DFT results

Co7Mo3Nb3 (space group R3m) / LDA (remark: without LO-TO splitting) / highest zone-center phonon 357 cm⁻¹
1T-TiSe2 / PBE+D3(BJ) (remark: without LO-TO splitting) / highest zone-center phonon 313 cm⁻¹
ordered Si0.5Ge0.5 (space group Ama2), -1.6% uniaxial strain along [100] / LDA (remark: without LO-TO splitting) / highest zone-center phonon 490 cm⁻¹; vs observed: Si0.5Ge0.5 (diamond-type random alloy, Fd-3m): highest zone-centre phonon = 490 cm⁻¹ (film, 300 K, Raman scattering)
Sn2GePb2 (space group Imm2) / LDA (remark: without LO-TO splitting) / highest zone-center phonon 202 cm⁻¹
Ag2AuSb (space group P3m1) / PET-OMat-S (machine-learned potential) (remark: without LO-TO splitting) / highest zone-center phonon 145 cm⁻¹
Mg2AuGe (space group F-43m) / PBE (remark: without LO-TO splitting) / highest zone-center phonon 239 cm⁻¹
TiSnBa2O6 (space group P4/mmm), on the lattice of Pb2SnTiO6 / PBEsol (remark: without LO-TO splitting) / highest zone-center phonon 752 cm⁻¹
Ca2AsF (space group P-3m1) / PET-MAD-S 1.6 (machine-learned potential) (remark: without LO-TO splitting) / highest zone-center phonon 254 cm⁻¹
Ca2PCl (space group P3m1) / LDA (remark: without LO-TO splitting) / highest zone-center phonon 280 cm⁻¹
HfMg4SiO8 (space group C2/m) / MACE-MPA-0 (machine-learned potential) (remark: without LO-TO splitting) / highest zone-center phonon 700 cm⁻¹
Ga4PAs2Sb (space group Cm) / PBEsol (remark: without LO-TO splitting) / highest zone-center phonon 346 cm⁻¹
SnPb2SSe2 (space group Immm) / PBEsol (remark: without LO-TO splitting) / highest zone-center phonon 186 cm⁻¹
Ag3In (space group P-3m1), +1.2% biaxial strain in the (0001) plane / LDA (remark: without LO-TO splitting) / highest zone-center phonon 192 cm⁻¹
SnTh2 (space group I4/mcm) / r2SCAN (remark: without LO-TO splitting) / highest zone-center phonon 159 cm⁻¹
Cd6HgSeTe6 (space group Cm) / Stillinger-Weber (force field) (remark: without LO-TO splitting) / highest zone-center phonon 231 cm⁻¹
cubic ZrBaO3 (space group Pm-3m) / PBE (remark: without LO-TO splitting) / highest zone-center phonon 476 cm⁻¹; vs observed: highest zone-centre phonon = 516 cm⁻¹ (cubic perovskite, single crystal, infrared reflectivity with Kramers-Kronig analysis)
AlAgSSe (space group R3m), -3% biaxial strain in the (0001) plane / revPBE+D3(BJ) (remark: without LO-TO splitting) / highest zone-center phonon 577 cm⁻¹
B2 OsSi / LAK (remark: without LO-TO splitting) / highest zone-center phonon 237 cm⁻¹
CuPt-ordered Ga2PAs (space group R3m), on the lattice of Al2PAs / LDA (remark: without LO-TO splitting) / highest zone-center phonon 357 cm⁻¹
Bi2ScLaO6 (space group R3) / PBE (remark: without LO-TO splitting) / highest zone-center phonon 558 cm⁻¹
W3MoO12 (space group I4mm) / PET-OMAD-S (machine-learned potential) (remark: without LO-TO splitting) / highest zone-center phonon 1027 cm⁻¹
cubic perovskite SrNbO3 (space group Pm-3m), -0.5% uniaxial strain along [110] / PBE (remark: without LO-TO splitting) / highest zone-center phonon 585 cm⁻¹
Pb2SbNbO6 (space group Pmm2) / MACE-MPA-0 (machine-learned potential) (remark: without LO-TO splitting) / highest zone-center phonon 798 cm⁻¹
Al3BP2As2 (space group Pmm2) / MACE-MPA-0 (machine-learned potential) (remark: without LO-TO splitting) / highest zone-center phonon 450 cm⁻¹